Simulation summary

[PET-MAD-S 1.6 (machine-learned potential)] HfPt8 (I4/mmm), (100) surface, 8.4 Å film: surface formation energy = 2.23 J m-2
[HSE06] Pb4SnS5 (R-3m): computed energy gap = 0.43 eV; vs observed: Pb0.8Sn0.2S (alloy, Pnma): band gap = 1.22 eV (295 K, diffuse reflectance)
[LDA] Ca3Ga2Ge2 (Immm), (010) surface, 8.9 Å film: N(E) within ~0.2 eV of E_F = 0.530 states/eV per atom
[vdW-DF3-opt1] La5FeAg2, (010) film, about 12 Å thick (on the ordered crystal's own axes), with Y for the outermost La: work function φ = 3.29 eV
[PET-OMat-S (machine-learned potential)] Ta3S4 (P6_3/m): stiffness matrix element C44 = 61.64 GPa, Poisson's ratio (Hill) = 0.259, longitudinal sound speed in the polycrystalline material = 4.520 km s⁻¹, speed of sound (shear waves, polycrystal) = 2.579 km s⁻¹, Debye temperature derived from elastic moduli = 317.7 K
[r2SCAN] ScNiCu (I4mm), (110) face, 9.0 Å thick film: N(E) within ~0.2 eV of E_F = 0.690 states/eV per atom
[PBEsol] Li2PbO3 (C2/c), (010) surface, 4.6 Å film: valence band maximum below the vacuum level = 5.13 eV
[r2SCAN+D3(BJ)-ATM] SrCa2CuF8 (P-1), neutral hydrogen interstitial (H_i), 36 atoms per supercell: computed widest band gap in the vicinity of the Fermi level = 3.081 eV, computed HOMO-LUMO gap = 0.000 eV
[HSE06] YNi4Sn6 (I-42m), (001) face, 9.3 Å thick film: work function φ = 4.63 eV
[BLYP] LaY5N6 (C2/m): computed energy gap = 0.38 eV
[r2SCAN+D3(BJ)-ATM] Zr5C4N (Immm), (001) face, 16.4 Å thick film: computed energy gap = 0.00 eV
[MACE-MPA-0 (machine-learned potential)] Mg7Au (Fm-3m), neutral Au-on-Mg antisite (next to 2 Au and 10 Mg), 64-atom cell, Au-rich: formation energy = -1.27 eV